First-principles data

Calculations on tetragonal BaO₂ [I4/mmm] with r²SCAN yield a formation energy per atom of -2.14 eV atom⁻¹. In the lab, it shows a formation enthalpy of -634.2 kJ/mol (298 K, Kubaschewski thermochemical tables). With WC, we obtain for a neutral vacant Br site (VBr) in Li₆O₂ClBr [P4/mmm] (vs. pure elements, 40 atoms/cell) (remark: doubtful: it includes the strain energy of another functional's geometry) a defect formation enthalpy ΔHf of 4.30 eV. With r²SCAN, we obtain for a neutral vacant Pd site (VPd) (next to 6 Pd and 6 Pt) in PtPd₂ [P3̄m1] (24-atom supercell, Pd-rich conditions) a defect formation enthalpy ΔHf of 0.85 eV. Calculations on S at the I position (SI) in Na₃Cl₂I [P3̄m1] (site fraction 1/4) with PBEsol0 yield a theoretical widest band gap in the vicinity of the Fermi level of 3.202 eV, a theoretical energy of the lowest unoccupied state relative to the highest occupied state of 0.000 eV and a maximum local spin moment of 0.479 μB. With LDA, we obtain for a neutral vacant Ga site (VGa) (next to 3 As and 1 P) in CuPt-ordered GaP₀.₅As₀.₅ [R3m] (vs. pure elements, 28 atoms/cell) (remark: doubtful: it includes the strain energy of another functional's geometry) a defect formation enthalpy ΔHf of 3.84 eV. Calculations on a neutral Mo interstitial in W3MoS4Te4 [P3m1] (36-atom cell) with r²SCAN yield a theoretical energy of the lowest unoccupied state relative to the highest occupied state of 0.000 eV. Calculations on a (101̄0) slab of NiZnSn₂ (about 7 Å thick, with aluminum in place of the outermost tin) with vdW-DF-C09 yield a theoretical bandgap of 0.00 eV. Calculations on Ag₂NiSn [P4/nmm] with PET-OMat-S (machine-learned potential) (remark: without LO-TO splitting) yield a maximum zone-center phonon frequency (no LO-TO splitting) of 186 cm⁻¹. With GGA-PBE, we obtain for a TiPdSi₂(010) slab [P2₁/m] (3.5 Å thick layer) a D(E) averaged from about 0.2 eV below to about 0.2 eV above EF of 0.753 states/eV per atom. Calculations on Si substituting for Sb in Al4PAs2Sb [R3m] (1 in 4) with PBE+D3(BJ) (remark: doubtful: the moment doesn't fit the electron count, so bands are partly filled on this k-mesh) yield a total spin magnetic moment of the cell of 0.555 μB and a maximum local spin moment of 0.051 μB. Calculations on a Rb₅Sr₂Bi₃(100) slab [I4/mmm] (8.8 Å thick layer) with GGA-PBEsol yield a mean nearest-neighbour distance of 3.557 Å, a distance between the top and bottom atomic planes of the slab of 7.050 Å and a shortest interatomic distance d_min of 3.296 Å. Calculations on As at the Sn position (AsSn) (site 2 of 2) in AgCu₂Sn [Amm2] (25% As doping) with MS2 yield a D(E) averaged from about 0.4 eV below to about 0.4 eV above EF of 0.270 states/eV per atom. With GGA-PBE, we obtain for an ordered Ga₀.₈Al₀.₂As(100) slab [I4̄] (13.6 Å thick layer) an electron affinity of 3.59 eV. With optB86b-vdW, we obtain for PtSeTe [P3̄m1] a D(E) averaged from about 0.2 eV below to about 0.2 eV above EF of 0.410 states/eV per atom. Calculations on P at the Te position (PTe) (site 2 of 2) in CsRbIn₂Te₄ [C2] (site fraction 1/16) with r2SCAN+D3(BJ)-ATM yield a total spin magnetic moment of the cell of 1 μB and a maximum local spin moment of 0.417 μB. Calculations on a neutral F interstitial in Mg2CdZnO4 [P4/mmm] (32-atom cell, from the pure elements) with GGA-PBEsol yield a defect formation enthalpy ΔHf of -0.23 eV. Calculations on Al₄PN₃ [P4̄3m] with GGA-PBEsol yield an average volume per atom of 12.6 Å^3/atom. Calculations on a PdCu₅(100) slab [C2/m] (19.0 Å thick layer) with GGA-PBEsol yield a work function φ of 4.91 eV. With r²SCAN, we obtain for a HfGeO₄(100) slab [Cmmm] (9.7 Å thick layer) an electron affinity of 6.79 eV. Calculations on BaCr₂As₂ [I4/mmm] with GGA-PBEsol (remark: not the ground state) yield a D(E) averaged from about 0.2 eV below to about 0.2 eV above EF of 0.873 states/eV per atom, a spin polarization around the Fermi energy of 3.67 % and a maximum local spin moment of 1.716 μB. When it is measured, the ordered moment is 1.88 μB (for Cr, at 2 K, by neutron diffraction, on a powder). With PET-MAD-S 1.6 (machine-learned potential), we obtain for Pb substituting for Ge (4-fold site) in CaBe2Ge2 [Cmme] (1 in 12) an energy of substitution of 1.20 eV. Calculations on a CsCl-type CoAl(110) slab (6.0 Å thick layer) with GGA-PBEsol yield a D(E) averaged from about 0.2 eV below to about 0.2 eV above EF of 0.858 states/eV per atom. With GGA-PBE, we obtain for the (001) surface of monoclinic CuF2 [P21/c] (11.7 Å film) a work function φ of 7.24 eV. With PET-OMat-S (machine-learned potential), we obtain for a LaB₆(111) slab [Pm3̄m] (4.8 Å thick layer) a surface energy of 1.60 J m⁻².